Task: estimate the DFT (PBE) result for Ni3Pd2 (space group C2/m, #12) (NSP calculation) (remark: doubtful).
Answer: electronic density of states near the Fermi level (within about 0.4 eV) 2.029 states/eV per atom

Task: estimate the DFT (PBE) result for Zn3Mg2O5 (space group Cm, #8) (-1.2% isotropic strain within the (001) plane).
Answer: calculated band gap E_g 1.73 eV
In experiments on Zn0.6Mg0.4O (alloy, wurtzite, P63mc), the optical gap is 4.35 eV (film, 298 K, approximate, excitonic absorption edge, barrier layers, optical transmittance).

Task: estimate the vdW-DF-cx result for NbCrCSi (space group R3m, #160) (-2.4% isotropic strain within the (0001) plane).
Answer: net magnetic moment μ 0.04 μB per atom

Q: What does r2SCAN+D3(BJ)-ATM give for ScZnTl (space group P63/mmc)?
A: The electronic density of states near the Fermi level (within about 0.2 eV) is 0.634 states/eV per atom.

Task: estimate the PBE+D3 result for ZnCd2STe2 (space group Imm2, #44).
Answer: mean atomic volume 29.4 Å3/atom

Q: What does HSE06@PBE give for Ge3Si3N8 (space group Pm, #6) (+0.8% isotropic strain within the (010) plane)?
A: The calculated E_g^dir is 4.732 eV.

Task: estimate the DFT (PBEsol) result for Ti7PdSi8 (space group Pm).
Answer: mean atomic volume 14.5 Å3/atom

Task: estimate the PET-OMAD-S+D3(BJ) (machine-learned potential) result for YGa5N6 (space group P3m1, #156).
Answer: formation energy per atom -0.75 eV per atom

Task: estimate the rVV10 result for manganese chloride (MnCl2) (space group C2/m, #12) ((001)-plane biaxial strain: -3.6%, cell clamped out of plane).
Answer: ⟨d_NN⟩ 2.513 Å, distance from chlorine to the closest atom in its first coordination shell 2.513 Å and distance from Cl to its farthest first-shell neighbor 2.520 Å

Task: estimate the DFT-LDA result for α-tin (+0.75% isotropic strain within the (001) plane).
Answer: mean atomic volume 34.6 Å3/atom
When unstrained Sn (Fd-3m) is measured, the volume is 34.19 Å³/atom (diffraction).

Q: What does revPBE give for WMoSi4 (space group P2) (+1.5% biaxial strain in the (001) plane) (remark: doubtful: it includes the strain energy of another functional's geometry)?
A: The strain energy is -3.388 meV/atom.

Task: estimate the DFT (PBE) result for K2Be2AsSb (space group P-6m2) (remark: doubtful).
Answer: lowest zone-centre optic mode frequency (negative when imaginary) 57.85 cm⁻¹

Q: What does DFT-LDA give for AlBN2 (space group P3m1, #156) (remark: without LO-TO splitting)?
A: The highest-frequency Γ mode without LO–TO splitting is 1036 cm⁻¹.

Task: estimate the mBJ result for corundum-type In2O3 (space group R-3c).
Answer: calculated E_g^dir 3.152 eV
As measured, In2O3 (cubic, Ia-3) has a band gap of 2.8 eV (direct).

Task: estimate the PBE+D3(BJ) result for MoWSe4 (space group P-6m2, #187) (+2.4% isotropic strain within the (0001) plane).
Answer: strain energy 15.07 meV/atom and average in-plane stress (σ_xx + σ_yy)/2 (tensile > 0) 4.987 GPa

Task: estimate the LAK result for ZrWSe4 (space group Pmn21, #31).
Answer: electronic density of states near the Fermi level (within about 0.4 eV) 0.499 states/eV per atom

Q: What does r2SCAN meta-GGA give for strontium magnesium niobate (Sr3MgNb2O9) (space group P-3m1, #164)?
A: The formation energy per atom is -3.21 eV per atom.

Q: What does DFT (PBEsol) give for Nb2Ta3C5 (space group Cm, #8) (+0.5% axial strain in the [001] direction)?
A: The lattice parameter along the a axis is 12.56 Å, the unit-cell edge length b is 3.024 Å, the unit-cell parameter c is 5.995 Å, the crystallographic density D_x is 11.54 g/cm³, the ⟨d_NN⟩ is 2.251 Å and the distance from tantalum to the closest atom in its first coordination shell is 2.242 Å.

Q: What does DFT (PBE) give for ZrNbGe2O8 (space group P-4m2, #115) (pressure: 3 GPa)?
A: The calculated band gap E_g is 0.00 eV.

Task: estimate the DFT (PBEsol) result for Rh2PtRu3 (space group P3m1, #156) ((0001)-plane biaxial strain: -3%, cell clamped out of plane) (remark: doubtful: it includes the strain energy of another functional's geometry).
Answer: strain energy 92.31 meV/atom

Q: What does r2SCAN+rVV10 give for Al3Sc5N8 (space group R-3m, #166)?
A: The reciprocal of the direction-averaged inverse hole effective mass is 0.447 mₑ.

Q: What does PET-OMat-S (machine-learned potential) give for Pb4GeSn3 (space group P2, #3) (under uniaxial strain of +2% in the [001] direction, other dimensions fixed)?
A: The strain energy is 1.971 meV/atom and the tension-positive uniaxial stress is 0.822 GPa.

Q: What does DFT (PBE) give for CuNi (space group C2/m, #12)?
A: The net magnetic moment μ is 0.09 μB per atom.

Task: estimate the DFT (PBE) result for ZnMgO2 (space group P4/mmm, #123).
Answer: mean atomic volume 10.0 Å3/atom

Task: estimate the DFT (PBEsol) result for TiZrN2 (space group P-6m2, #187) (+1.5% isotropic strain within the (0001) plane) (remark: without LO-TO splitting).
Answer: highest-frequency Γ mode without LO–TO splitting 672 cm⁻¹

Task: estimate the LAK result for a 2D slab of molybdenum disulphide (MoS2).
Answer: valence band maximum below the vacuum level 6.10 eV

Q: What does DFT-LDA give for W2VGe2Si4 (space group C2/m)?
A: The calculated band gap E_g is 0.00 eV.

Task: estimate the DFT (PBE) result for AlGaIn2As4 (space group Pm, #6) (+1% isotropic strain within the (001) plane).
Answer: strain energy 1.627 meV/atom and average in-plane stress (σ_xx + σ_yy)/2 (tensile > 0) 1.090 GPa

Q: What does HSE06@PBE give for Zn2MgCdSe4 (space group P-42m, #111) (+1.6% isotropic strain within the (110) plane)?
A: The calculated band gap E_g is 1.92 eV.

Q: What does rev-vdW-DF2 give for WTaSe2Te2 (space group P-6m2, #187) (pressure: 4 GPa)?
A: The lattice parameter along the a axis is 3.435 Å, the unit-cell parameter c is 12.85 Å, the crystallographic density D_x is 9.837 g/cm³, the ⟨d_NN⟩ is 2.653 Å, the distance from tellurium to the closest atom in its first coordination shell is 2.713 Å and the distance from Te to its farthest first-shell neighbor is 2.713 Å.

Task: estimate the DFT (PBE) result for Al2CuNi (space group P4/mmm, #123).
Answer: mean atomic volume 12.7 Å3/atom

Q: What does r2SCAN meta-GGA give for SnHg2Se2Te (space group P3m1, #156) (pressure: 1.5 GPa)?
A: The electronic density of states near the Fermi level (within about 0.2 eV) is 0.237 states/eV per atom.